First-principles data

## orthorhombic cesium iron sulfide (CsFe2S3) in Cmcm, No. 63
r2SCAN meta-GGA results
density: 3.60 g/cm3
signed distance to the hull of all other phases (positive above): -46 meV atom⁻¹
cohesive energy: 4.11 eV atom⁻¹

## rhombohedral HoMgHO2 in R3m, No. 160
HSE06 hybrid DFT results
remark: 4f levels left out
computed bandgap: 5.27 eV

## RbBaAs in P63/mmc
r2SCAN meta-GGA results
density: 4.73 g/cm3
signed distance to the hull of all other phases (positive above): 22 meV atom⁻¹
cohesive energy: 2.85 eV atom⁻¹

## monoclinic BiMnSe2I in C2/m, No. 12
r²SCAN+rVV10 results
V/N: 27.4 Å^3/atom

## Os2TiGe in Fm-3m
r2SCAN meta-GGA results
density: 14.77 g/cm3
signed distance to the hull of all other phases (positive above): 2 meV atom⁻¹
cohesive energy: 6.63 eV atom⁻¹

## Sn2P2S6 in R-3
rev-vdW-DF2 results
formation energy from the elements: -0.29 eV atom⁻¹

## monoclinic Cu2SiS3 in Cc, No. 9
derived from the RPA on formation and cohesion (on PBEsol's orbitals) results
RPA-calculated energy of formation per atom of sulfur: -1.12 eV

## tetragonal LiHfPS in P4/nmm, No. 129
r²SCAN+rVV10 results
formation energy from the elements: -1.32 eV atom⁻¹

## thortveitite (scandium disilicate)
r2SCAN meta-GGA results
density: 3.39 g/cm3
signed distance to the hull of all other phases (positive above): -31 meV atom⁻¹
cohesive energy: 6.83 eV atom⁻¹
observed: density = 3.3 g/cm³ (thortveitite)

## cubic intermetallic U3Ni3Bi4 in I-43d, No. 220
DFT (PBEsol) results
maximum magnetic moment on an individual atom: 1.91 μB
magnetization: 0.33 T
unsigned degree of spin polarisation at E_F: 100 %
lowest energy among non-FM spin configurations, referenced to FM: 26 meV per magnetic atom

## orthorhombic cesium iron oxide (CsFeO2) in Cmce, No. 64, transition: Néel
r²SCAN linear response, Monte Carlo results
linear-response Néel temperature T_N: 464 K

## orthorhombic potassium zinc sulfide (K2ZnS2) in Ibam, No. 72
HSEsol results
computed smallest direct band-gap energy E_g,dir: 3.78 eV
density: 2.70 g/cm3
signed distance to the hull of all other phases (positive above): -46 meV atom⁻¹
observed: optical gap = 3.9 eV (powder, diffuse reflectance)

## double perovskite La2FeIrO6
r2SCAN meta-GGA results
density: 8.31 g/cm3
cohesive energy: 6.19 eV atom⁻¹

## Cs3HgBr5 in Pnma
r²SCAN+rVV10 results
formation energy from the elements: -1.57 eV atom⁻¹

## monoclinic barium copper cadmium sulfide (Ba2Cu2Cd2S5) in C2/m, No. 12
HSE06 hybrid DFT results
computed smallest direct band-gap energy E_g,dir: 2.16 eV
density: 5.08 g/cm3
signed distance to the hull of all other phases (positive above): 11 meV atom⁻¹
observed: band gap = 2.21 eV (UV-vis diffuse reflectance)

## orthorhombic sodium calcium hydride (Na2CaH4) in Cmmm, No. 65
r2SCAN meta-GGA results
computed smallest direct band-gap energy E_g,dir: 1.76 eV

## tetragonal potassium uranium oxide (K3U4O12) in P4/nmm, No. 129
r²SCAN+U results
remark: the magnetic order is undecided
maximum magnetic moment on an individual atom: 0.92 μB
magnetization: 0.04 T
lowest energy among non-FM spin configurations, referenced to FM: -11 meV per magnetic atom

## GdAsSe in P4/nmm, wavelength: 633, thickness: 10
r²SCAN, from the optical spectrum results
plasma frequency of the conduction electrons: 4.81 eV

## monoclinic Cu4FeGe2S7 in C2, No. 5
r2SCAN meta-GGA results
maximum magnetic moment on an individual atom: 3.20 μB
magnetization: 0.00 T
lowest energy among non-FM spin configurations, referenced to FM: -6 meV per magnetic atom

## monoclinic C4N4S in Cm, No. 8
r²SCAN+D4 results
formation energy from the elements: 0.49 eV atom⁻¹

## trigonal beryllium tungsten nitride (Be5W2N6) in P3m1, No. 156
DFT (PBE) results
formation energy from the elements: -0.86 eV atom⁻¹

## VPS3 in R-3
r²SCAN+rVV10 results
formation energy from the elements: -0.79 eV atom⁻¹

## rhombohedral lutetium silver selenide (LuAgSe2) in R-3m, No. 166
r²SCAN+rVV10 results
density: 7.98 g/cm3
signed distance to the hull of all other phases (positive above): 28 meV atom⁻¹
cohesive energy: 4.62 eV atom⁻¹
observed: LuAgSe2 (orthorhombic, AgErSe2 type, P212121): density = 7.64 g/cm³ (X-ray density)

## monoclinic Na2Mo3Te3O16 in C2, No. 5
r²SCANh results
net magnetization: 0.00 μB per atom

## orthorhombic potassium copper fluoride (KCu2F6) in Ima2, No. 46
r2SCAN meta-GGA results
density: 3.58 g/cm3
signed distance to the hull of all other phases (positive above): 5 meV atom⁻¹
cohesive energy: 3.64 eV atom⁻¹
density of states at the Fermi level: 0.13 per eV per atom

## Sc2NiP2 in P63/mmc
r2SCAN meta-GGA results
formation energy from the elements: -1.43 eV atom⁻¹

## CoMnFeO4 in Pnma
r²SCAN+U results
computed smallest direct band-gap energy E_g,dir: 0.40 eV

## tetragonal aluminum arsenate in I41md, No. 109
DFT (PBE) results
modulus of rigidity: 130 GPa
E-modulus: 319 GPa

## monoclinic copper vanadium oxide (CuV2O4) in C2/m, No. 12
r2SCAN meta-GGA results
density: 5.12 g/cm3
signed distance to the hull of all other phases (positive above): 207 meV atom⁻¹
cohesive energy: 5.57 eV atom⁻¹

## trigonal AlGeSbO6 in P312, No. 149
r2SCAN meta-GGA results
density: 6.09 g/cm3
signed distance to the hull of all other phases (positive above): 53 meV atom⁻¹
cohesive energy: 5.11 eV atom⁻¹

## hexagonal intermetallic Hf9Re4Be in P63/mmc, No. 194
r2SCAN meta-GGA results
net magnetization: 0.00 μB per atom

## C3S2Cl4 in P-1
r²SCAN+D4 results
V/N: 21.9 Å^3/atom